Computed values

Compound & Symmetry & Case & Theory & Theoretical band gap [eV] & lab value \\
\hline
hafnium titanium nitride (Hf2TiN4) & C2/m & - & DFT (r2SCAN) & 0.00 & - \\
Mg3As2 (magnesium arsenide) & Ia-3 & - & r2SCANh & 2.28 & band gap 2.6 eV (cubic) \\
nickel tantalum oxide (Ni3Ta7O19) & P63/m & - & hybrid DFT (HSE06) & 1.53 & - \\
Mg3Ru2In5 & R-3m & - & DFT (r2SCAN) & 0.00 & - \\
CaAs & P-62m & - & hybrid DFT (HSE06) & 0.39 & - \\
platinum silicide (Pt5Si2) & I4/m & - & DFT (r2SCAN) & 0.00 & - \\
Sc4Ge4NO2F27 & Pm & start: HSE06 & GW (G0W0@HSE06) & 5.44 & - \\
Ti3MoAl2 & P-3m1 & - & DFT (r2SCAN) & 0.00 & - \\
LaBiFe2O6 & R3 & - & hybrid DFT (HSE06) & 3.29 & LaBiFe2O6 (orthorhombic perovskite, Pnma): band gap 2.17 eV (ceramic, UV-Vis-NIR diffuse reflectance) \\
copper indium titanium oxide (Cu7In6TiO14) & R-3 & - & DFT (r2SCAN) & 0.00 & - \\
titanium niobium boride (Ti2NbB6) & P6/mmm & - & DFT (r2SCAN) & 0.00 & - \\
Th-Zr-Pt compound ThZr3Pt4 & Cm & - & DFT (r2SCAN) & 0.00 & - \\
Ag6O(SeO3)2 & R-3m & - & hybrid DFT (HSE06) & 2.45 & - \\
Li-Cd-Bi compound LiCdBi & P63mc & - & r2SCAN+D4 & 0.00 & - \\
TiGeNOF9 & P213 & - & DD-r2SCANH with spin-orbit coupling & 9.03 & - \\
Ni2CrSe3 & Pmmn & - & r2SCAN+rVV10 & 0.00 & - \\